DFT results

GaScO₃ (R3m), lattice fixed to that of GaAlO₃ by GGA-PBEsol -> minimum optical phonon frequency ω_min at the Γ point (imaginary modes negative) 97.67 cm^-1, ⟨ε_∞⟩ 4.641, n_∞ (orientational average) 2.154, refractive index difference n_e − n_o -0.057
ScTeCl, 2D sheet, +1% uniaxial strain along the shortest lattice vector by r²SCAN -> electron affinity (EA) 4.91 eV
TaSiC2 (P3m1) by SevenNet-0 (machine-learned potential) -> heat of formation -0.17 eV atom⁻¹
ZrCo6Ge3Si3 (P-6m2) by PW91 (remark: doubtful: it includes the strain energy of another functional's geometry) -> heat of formation -0.40 eV atom⁻¹
Ga₄PbSi (R3m) by GGA-PBEsol -> mass density 6.852 g cm⁻³, average distance from each atom to its closest neighbor 2.682 Å, lattice parameter a 3.896 Å, lattice parameter c 28.44 Å, average distance from the Ga site to the atoms in its nearest-neighbour shell 2.830 Å
Sn₂FeNbO₆ (P4/mmm) by SevenNet-l3i5 (machine-learned potential) -> V/N 13.1 A^3/atom
WO3 (Pm-3m), -1% biaxial strain in the (110) plane by PET-OMAD-S (machine-learned potential) -> V/N 13.6 A^3/atom [observed: unstrained WO3 (P21/c): volume = 13.24 Å³/atom (diffraction)]
YInN₂ (P4/nmm), ε_biax = -0.75% in the (001) plane by GGA-PBE -> ε_zz (z normal to the (001) plane) 0.600 %
Ga₂B₂AsSb₃ (Pm) by MACE-MPA-0 (machine-learned potential) -> bulk modulus B 70 GPa
PbBi2SnO6 (R3) by MACE-MPA-0+D3(BJ) (machine-learned potential) -> minimum optical phonon frequency ω_min at the Γ point (imaginary modes negative) 74.98 cm^-1
BaSrTi2O6 (P4/mmm), +2.4% uniaxial strain along [100], other dimensions held by GGA-PBEsol -> strain energy 7.094 meV atom⁻¹, uniaxial stress (tension positive) 7.612 GPa
LaBiAl₂O₆ (P4₂/mcm) by AM05 -> calculated VBM–CBM gap 2.83 eV
In6AlGaS8 (Amm2), +2.4% biaxial strain in the (010) plane, other dimensions held by MACE-MPA-0 (machine-learned potential) -> strain energy 5.938 meV atom⁻¹, average in-plane normal stress (+ tensile, − compressive) 1.393 GPa
Zn₃S₂Se (P3m1), ε_biax = +2.4% in the (0001) plane by GGA-PBEsol -> V/N 20.9 A^3/atom
MnS (P6₃/mmc), at 7.5 GPa by DFT-LDA -> electronic DOS in a window of about ±0.2 eV centered on the Fermi energy 0.389 states/eV per atom, Fermi velocity averaged over the Fermi surface 2.742 10⁵ m/s, largest on-site spin moment 2.614 μB [observed: MnS (α, Fm-3m) at ambient pressure: ordered moment = 5 μB (for Mn, 4.2 K)]
MgSiO₃ (C2/m), ε_biax = +1.5% in the (001) plane by PET-MAD-S 1.6 (machine-learned potential) -> strain energy 4.192 meV atom⁻¹, average in-plane normal stress (+ tensile, − compressive) 4.338 GPa
CuI (P3m1) by PBE+D3(BJ) -> total energy with respect to the R3m structure -14.74 meV atom⁻¹
Pd₄GeSi (P6̄m2) by PET-OMat-S (machine-learned potential) -> V/N 14.9 A^3/atom
h-TiAl₂, -3.6% biaxial strain in (001), no Poisson relaxation by PET-OMAD-S (machine-learned potential) -> minimum optical phonon frequency ω_min at the Γ point (imaginary modes negative) 239.4 cm^-1
WMo (Imma), uniaxial strain ∥ [010]: -2.4% by EAM (force field) -> strain energy 10.30 meV atom⁻¹, uniaxial stress (tension positive) -8.588 GPa
ZnSnO₃ (R32), at 7.5 GPa by LDA+U -> calculated VBM–CBM gap 1.81 eV [observed: ZnSnO3 (phase not stated): band gap = 3.5 eV (1e+20 carriers per cm³)]
NiPbC (F4̄3m) by r²SCAN -> V/N 15.5 A^3/atom
cubic SnTe by rVV10 (remark: doubtful: the cell's symmetry or starting geometry may have kept it from a lower structure) -> bulk modulus B 41 GPa [observed: bulk modulus = 43.3 GPa (cubic, single crystal, 250 K, from single-crystal elastic constants)]
Zn2SeTe (P3m1) by LAK -> V/N 26.9 A^3/atom